First-principles data

Sr3SiO5 (P4/ncc) by r²SCAN+rVV10 -> mean atomic volume 14.2 Å³/atom; vs lab value: volume = 14.32 Å³/atom (diffraction)
rhombohedral Li6Si2O7 (R-3) by r2SCAN -> net magnetic moment μ 0.00 μB per atom